Simulation summary

[r2SCAN] CsRbTeZn (space group F-43m, no. 216) (remark: without LO-TO splitting): highest zone-center phonon = 78 cm⁻¹
[PBEsol] CGe₂Si₅ (space group I-42m, no. 121) (remark: without LO-TO splitting): highest zone-center phonon = 666 cm⁻¹
[MACE-MPA-0 (machine-learned potential)] Pd₅Zr (space group Cmmm, no. 65) (remark: without LO-TO splitting): highest zone-center phonon = 185 cm⁻¹
[HSE06] AgHf₂Ti (space group P4/mmm, no. 123) (remark: without LO-TO splitting): highest zone-center phonon = 237 cm⁻¹
[r2SCAN] CuGa₃P₂S₂ (space group P-4m2, no. 115) (remark: without LO-TO splitting): highest zone-center phonon = 391 cm⁻¹
[rVV10] 1T-Te₂Zr, uniaxial strain ε = +3% along [1-100] (remark: without LO-TO splitting): highest zone-center phonon = 199 cm⁻¹
[PBEsol] MgCdZn2Te4 (space group R3m) (remark: without LO-TO splitting): highest zone-center phonon = 274 cm⁻¹
[PBEsol+D3(BJ)-ATM] Cs2NaInH6 (space group Fm-3m) (remark: without LO-TO splitting): highest zone-center phonon = 1373 cm⁻¹
[PET-MAD-S 1.6 (machine-learned potential)] Al₂Pd₂Sc (space group C2/m, no. 12) (remark: without LO-TO splitting): highest zone-center phonon = 350 cm⁻¹
[SevenNet-0 (machine-learned potential)] AlSc₃Si₂ (space group Immm, no. 71) (remark: without LO-TO splitting): highest zone-center phonon = 314 cm⁻¹
[r2SCAN] Be₄CdSSe₄ (space group I-4m2, no. 119) (remark: without LO-TO splitting): highest zone-center phonon = 589 cm⁻¹
[PBEsol] CsS₂Sc (space group R-3m, no. 166) (remark: without LO-TO splitting): highest zone-center phonon = 318 cm⁻¹
[PET-OMat-S (machine-learned potential)] MgRh₄Zn₃Zr₄ (space group I4mm, no. 107), uniaxial strain ε = -2.4% along [001] (remark: without LO-TO splitting): highest zone-center phonon = 300 cm⁻¹
[PBEsol] FeGeOsRh (space group F-43m, no. 216) (remark: without LO-TO splitting): highest zone-center phonon = 230 cm⁻¹
[PET-OMat-S (machine-learned potential)] AlGa₂N₂Sb (space group Cm, no. 8) (remark: without LO-TO splitting): highest zone-center phonon = 694 cm⁻¹
[PBEsol] RhAsSe (space group P213), at 10 GPa (remark: without LO-TO splitting): highest zone-center phonon = 306 cm⁻¹
[r2SCAN] Na2MgSnBr6 (space group R3) (remark: without LO-TO splitting): highest zone-center phonon = 208 cm⁻¹
[PBEsol] HgSeSn (space group Cmme, no. 67) (remark: without LO-TO splitting): highest zone-center phonon = 133 cm⁻¹
[PET-OMat-S (machine-learned potential)] CdMg₃STe₃ (space group R3m, no. 160) (remark: without LO-TO splitting): highest zone-center phonon = 286 cm⁻¹
[r2SCAN] In2Al2SbAs3 (space group P-4m2), -0.75% uniaxial strain along [001] (remark: without LO-TO splitting): highest zone-center phonon = 353 cm⁻¹
[HSEsol] ordered Ge₀.₆₂₅Si₀.₃₇₅ (space group R3m, no. 160), uniaxial strain ε = -1.2% along [11-20] (remark: without LO-TO splitting): highest zone-center phonon = 426 cm⁻¹
[r2SCAN] LaO₄P (space group I4₁/a, no. 88) (remark: without LO-TO splitting): highest zone-center phonon = 1010 cm⁻¹; vs experimental value: LaO4P (P21/c): highest zone-centre phonon 1092 cm⁻¹ (powder, 295 K, infrared absorption)
[PET-OMat-S (machine-learned potential)] Hf₂N₄TiZr (space group P4mm, no. 99) (remark: without LO-TO splitting): highest zone-center phonon = 609 cm⁻¹
[CHGNet 0.3.0 (machine-learned potential)] Ga4PSb3 (space group Cm), -0.8% biaxial strain in the (001) plane (remark: without LO-TO splitting): highest zone-center phonon = 253 cm⁻¹
[rev-vdW-DF2] 2H-MoTe₂ (space group P6₃/mmc, no. 194), uniaxial strain ε = +2% along [11-20] (remark: without LO-TO splitting): highest zone-center phonon = 282 cm⁻¹; vs experimental value: unstrained MoTe2 (P63/mmc): highest zone-centre phonon 290 cm⁻¹ (micro-Raman)
[r2SCAN] AgBi₂Sc₃Se₈ (space group R3m, no. 160) (remark: without LO-TO splitting): highest zone-center phonon = 284 cm⁻¹
[SevenNet-l3i5 (machine-learned potential)] K₆O₂S (space group P-31m, no. 162) (remark: without LO-TO splitting): highest zone-center phonon = 281 cm⁻¹
[r2SCAN] Ge₂Ti₂VZr (space group P-4m2, no. 115), -1.5% (001) biaxial strain, out-of-plane dimension fixed (remark: without LO-TO splitting): highest zone-center phonon = 340 cm⁻¹
[r2SCAN+D3(BJ)-ATM] LiNbO3-type ZnSnO3 (space group R3c), +2.25% uniaxial strain along [0001] (remark: without LO-TO splitting): highest zone-center phonon = 697 cm⁻¹
[HSE06] MnNb₂Zr (space group Immm, no. 71) (remark: without LO-TO splitting): highest zone-center phonon = 246 cm⁻¹
[PET-OMat-S (machine-learned potential)] Ga₂S₂Se (space group Cc, no. 9), (001) in-plane biaxial strain of -2% (remark: without LO-TO splitting): highest zone-center phonon = 380 cm⁻¹
[MACE-MPA-0 (machine-learned potential)] Ag₂GaY₂ (space group Cmmm, no. 65) (remark: without LO-TO splitting): highest zone-center phonon = 172 cm⁻¹